Calculated properties

Ba2InO2N [Cmc21], compare: mixture / DFT (LDA) / volume in LDA: 17.58 Å³ per atom / formation energy in LDA: -1.865 eV per atom
Ag1 As1 Hg1 Te3 [Cc, monoclinic], compare: mixture / DFT (LDA) / volume in LDA: 26.55 Å³ per atom / formation energy in LDA: -0.016 eV per atom
sodium tungsten oxide NaW₂O₆ [P4/mmm, tetragonal], compare: elements / DFT (LDA) / volume in LDA: 12.27 Å³ per atom / formation energy in LDA: -2.495 eV per atom
F1 Mn1 O3 P1 [P6₃mc, hexagonal], compare: mixture / DFT (LDA) / volume in LDA: 11.47 Å³ per atom / formation energy in LDA: -2.247 eV per atom / largest moment on an atom in LDA: 4.05 μB
pyrophyllite dehydroxylate (Al₂Si₄O₁₁), compare: mixture / DFT (LDA) / volume in LDA: 12.63 Å³ per atom / formation energy in LDA: -3.164 eV per atom; vs expt.: volume = 13.02 Å³/atom (diffraction)
strontium nickel antimonide SrNi₅Sb₃ [Cmcm, orthorhombic], compare: mixture / DFT (LDA) / volume in LDA: 16.88 Å³ per atom / formation energy in LDA: -0.399 eV per atom
yttrium copper silicide YCu₂Si₂ [I4/mmm, tetragonal], compare: elements / DFT (LDA) / volume in LDA: 14.84 Å³ per atom / formation energy in LDA: -0.676 eV per atom
lutetium chromium oxide Lu₇Cr₅O₁₈ [P2₁/c, monoclinic], compare: mixture / DFT (LDA) / volume in LDA: 10.43 Å³ per atom / formation energy in LDA: -3.169 eV per atom / largest moment on an atom in LDA: 2.17 μB
hafnium sulfide Hf₉S [P6̄m2, hexagonal], compare: mixture / DFT (LDA) / volume in LDA: 20.12 Å³ per atom / formation energy in LDA: -0.317 eV per atom
cesium chromium oxide Cs₂CrO₄ [C2/m, monoclinic], compare: structure / DFT (LDA) / volume in LDA: 19.51 Å³ per atom / formation energy in LDA: -2.267 eV per atom; vs expt.: Cs2CrO4 (Pnma): volume = 20.71 Å³/atom (diffraction), formation enthalpy = -341.57 kcal/mol (298 K)
ZrTa₂ReOs₂ intermetallic [P4/mmm, tetragonal], compare: mixture / DFT (LDA) / volume in LDA: 15.93 Å³ per atom / formation energy in LDA: -0.382 eV per atom
La1 N1 O3 W1 [Cc, monoclinic], compare: mixture / DFT (LDA) / volume in LDA: 13.58 Å³ per atom / formation energy in LDA: -2.601 eV per atom
chromium boride Cr₇B₁₀ [Cmmm, orthorhombic], compare: elements / DFT (LDA) / volume in LDA: 7.52 Å³ per atom / formation energy in LDA: -0.500 eV per atom / largest moment on an atom in LDA: 0.00 μB
Mn₂CuGa intermetallic [P4/nmm, tetragonal], compare: mixture / DFT (LDA) / volume in LDA: 11.41 Å³ per atom / formation energy in LDA: 0.022 eV per atom / largest moment on an atom in LDA: 2.10 μB
monoclinic Cu₂SiS₃, compare: mixture / DFT (LDA) / volume in LDA: 16.57 Å³ per atom / formation energy in LDA: -0.525 eV per atom
As1 Cs1 O4 Pb1 [Pnma, orthorhombic], compare: structure / DFT (LDA) / volume in LDA: 16.71 Å³ per atom / formation energy in LDA: -1.693 eV per atom
Fe1 O4 P1 [C222, orthorhombic], compare: structure / DFT (LDA) / volume in LDA: 24.49 Å³ per atom / formation energy in LDA: -1.975 eV per atom / largest moment on an atom in LDA: 3.50 μB; vs expt.: Fe1 O4 P1 (P3121): volume = 13.73 Å³/atom (diffraction); Fe1 O4 P1 (phase not stated): formation enthalpy = -299.6 kcal/mol (298 K)
thallium mercury selenide Tl₂Hg₃Se₄ [C2/c, monoclinic], compare: mixture / DFT (LDA) / volume in LDA: 25.63 Å³ per atom / formation energy in LDA: -0.224 eV per atom; vs expt.: volume = 27.26 Å³/atom (293 K, diffraction)
Mg [I4/mmm, tetragonal], compare: elements / DFT (LDA) / volume in LDA: 21.61 Å³ per atom / formation energy in LDA: 0.030 eV per atom; vs expt.: Mg (P63/mmc): volume = 23.24 Å³/atom (diffraction)
Na2ZnSnS4 [I-4], compare: mixture / DFT (LDA) / volume in LDA: 23.11 Å³ per atom / formation energy in LDA: -0.839 eV per atom
Mg₅Ir₂Pt intermetallic [I4₁/amd, tetragonal], compare: mixture / DFT (LDA) / volume in LDA: 15.27 Å³ per atom / formation energy in LDA: -0.431 eV per atom
rhombohedral LaGaO₃, compare: mixture / DFT (LDA) / volume in LDA: 11.34 Å³ per atom / formation energy in LDA: -3.041 eV per atom; vs expt.: volume = 11.91 Å³/atom (diffraction)
rubidium tungsten selenide Rb₂WSe₄ [Pnma, orthorhombic], compare: mixture / DFT (LDA) / volume in LDA: 30.29 Å³ per atom / formation energy in LDA: -0.788 eV per atom
thallium lutetium selenide TlLuSe₂ [R3̄m, rhombohedral], compare: elements / DFT (LDA) / volume in LDA: 25.73 Å³ per atom / formation energy in LDA: -1.301 eV per atom
NiAs-type PtSb, compare: mixture / DFT (LDA) / volume in LDA: 20.20 Å³ per atom / formation energy in LDA: -0.414 eV per atom; vs expt.: volume = 20.10 Å³/atom (diffraction), formation enthalpy = -0.545 eV/atom (298.15 K, direct synthesis calorimetry)
lithium palladium silicide LiPd₂Si [Fm3̄m, cubic], compare: mixture / DFT (LDA) / volume in LDA: 12.32 Å³ per atom / formation energy in LDA: -0.769 eV per atom
Sc3Pt3AlSi2 [P-62m], compare: mixture / DFT (LDA) / volume in LDA: 15.80 Å³ per atom / formation energy in LDA: -1.230 eV per atom
Rb2KScF6 [R3], compare: structure / DFT (LDA) / volume in LDA: 17.90 Å³ per atom / formation energy in LDA: -3.483 eV per atom; vs expt.: Rb2KScF6 (P21/c): volume = 18.17 Å³/atom (150 K, diffraction)
PbBe(OH)4 [P21], compare: mixture / DFT (LDA) / volume in LDA: 8.46 Å³ per atom / formation energy in LDA: -1.609 eV per atom
MgTi₂Rh₅Pd₄ intermetallic [Pmm2, orthorhombic], compare: mixture / DFT (LDA) / volume in LDA: 13.80 Å³ per atom / formation energy in LDA: -0.584 eV per atom
Br1 Ir1 Te1 [P6₃mc, hexagonal], compare: mixture / DFT (LDA) / volume in LDA: 24.04 Å³ per atom / formation energy in LDA: -0.201 eV per atom
mixed-valence perovskite CsAuBr₃, compare: elements / DFT (LDA) / volume in LDA: 30.67 Å³ per atom / formation energy in LDA: -0.901 eV per atom